With PBE+D3(BJ), we obtain for C2CuN2S2 [P-1] ((010) plane strained biaxially by +1%) an a-axis length of 3.853 Å, a b-axis lattice constant of 5.529 Å, a unit-cell parameter c of 6.043 Å, a density ρ of 2.507 g/cm^3, an average nearest-neighbor distance ⟨d_NN⟩ of 1.408 Å and a d_min(C–first shell) of 1.182 Å. In experiments on C2CuN2S2 (triclinic chain structure, P-1), a = 3.916, b = 5.656, c = 6.068 Å (295 K, synchrotron powder XRD, on the paper's own axes). In experiments on unstrained C2CuN2S2 (P-1), the density is 2.356 g/cm³.